{"formula": "Al4Se3S", "sg": "P3m1", "xc": "PBE+D3", "theoretical E_g [eV]": 1.23}
{"formula": "CaH12O6Br2", "sg": "P321", "case": "[0001] axis strained uniaxially by -1%", "xc": "DFT (PBEsol)", "average Poisson strain [%]": 0.193}
{"formula": "Li13Sn5", "sg": "P-3m1", "case": "at p = 3 GPa", "xc": "r2SCAN+D3(BJ)-ATM", "electronic density of states near the Fermi level (within about 0.4 eV) [states/eV per atom]": 0.164}
{"formula": "AlInO3", "sg": "R3c", "xc": "DFT (PBE)", "electron effective mass m* [m_e]": 0.29}
{"formula": "NbTa3P4", "sg": "Pm", "xc": "DFT (PBE)", "volume per atom [Å³/atom]": 16.3}
{"formula": "Rh", "sg": "Fm-3m", "experiment": "volume 13.75 Å³/atom (diffraction)", "xc": "DFT (PBEsol)", "volume per atom [Å³/atom]": 13.5}
{"formula": "Au", "experiment": "bulk modulus 165 GPa (typical value)", "xc": "DFT-LDA", "bulk modulus B [GPa]": 198}
{"formula": "La2CoCuSb4", "sg": "P-4m2", "xc": "MACE-MPA-0 (machine-learned potential)", "volume per atom [Å³/atom]": 25.0}
{"formula": "TaNbC2", "sg": "Fd-3m", "xc": "MACE-MPA-0 (machine-learned potential)", "bulk modulus B [GPa]": 361}
{"formula": "CoGa2O4", "sg": "Fd-3m", "case": "on the lattice of MnGa2O4", "xc": "vdW-DF-cx", "theoretical minimum direct band gap [eV]": 0.743}
{"formula": "TlInZr2O6", "sg": "Amm2", "xc": "DFT (PBEsol)", "formation energy from the elements [eV per atom]": -2.41}
{"formula": "TaNbCN", "sg": "P3m1", "xc": "PET-OMAD-S (machine-learned potential)", "remark": "without LO-TO splitting", "highest-frequency Γ mode without LO–TO splitting [cm-1]": 688}
{"formula": "CdZnSeTe", "sg": "R3m", "case": "(0001) in-plane biaxial strain of -1.6%", "xc": "PET-MAD-S 1.6 (machine-learned potential)", "remark": "without LO-TO splitting", "highest-frequency Γ mode without LO–TO splitting [cm-1]": 206}
{"formula": "SnWSeTe3", "sg": "P3m1", "xc": "rev-vdW-DF2", "theoretical E_g [eV]": 0.00}
{"formula": "InGaSe2", "sg": "R3m", "xc": "PET-OMAD-S+D3(BJ) (machine-learned potential)", "min. optical phonon freq. at Γ (imag. as negative) [cm-1]": 27.76}
{"formula": "hexagonal FeTe", "case": "uniaxial [0001] strain of +1%, laterally clamped", "xc": "PBE+rVV10L", "total magnetic moment per atom [μB per atom]": 0.77}
{"formula": "Ba2ScTaO6", "sg": "P4/mmm", "case": "(001) in-plane biaxial strain of -1.2%", "xc": "PET-OMat-S (machine-learned potential)", "strain-induced change in total energy [meV/atom]": 4.295, "average of the two in-plane principal stresses (tension taken as positive) [GPa]": -4.075}
{"formula": "Rh2Ni", "sg": "P-3m1", "xc": "MACE-MPA-0 (machine-learned potential)", "formation energy from the elements [eV per atom]": 0.04}
{"formula": "KNa2CuO2", "sg": "I4mm", "xc": "DFT (PBEsol)", "formation energy from the elements [eV per atom]": -1.13}
{"formula": "hexagonal ZnS", "case": "initially wurtzite", "experiment": "ZnS (F-43m): formation enthalpy -206 kJ/mol (298 K, thermochemical tables)", "xc": "SevenNet-l3i5+D3(BJ) (machine-learned potential)", "formation energy from the elements [eV per atom]": -0.87}
{"formula": "Ag3Cu3Sn2", "sg": "Pm", "xc": "DFT (PBEsol)", "electronic density of states near the Fermi level (within about 0.2 eV) [states/eV per atom]": 0.237}
{"formula": "BaPbSn2O6", "sg": "P4/mmm", "xc": "DFT (PBE)", "length of lattice vector a [Å]": 4.159, "lattice constant c [Å]": 8.308, "ρ [g/cm³]": 7.833, "mean nearest-neighbor separation [Å]": 2.244}
{"formula": "TiWO5", "sg": "Pmn2_1", "case": "(010) in-plane biaxial strain of -1%", "xc": "DFT (PBE)", "volume per atom [Å³/atom]": 13.3}
{"formula": "hexagonal diamond Si", "sg": "P63/mmc", "experiment": "Si (diamond, Fd-3m): smallest direct gap 3.4 eV (approximate)", "xc": "HSE06@PBE", "theoretical minimum direct band gap [eV]": 1.728}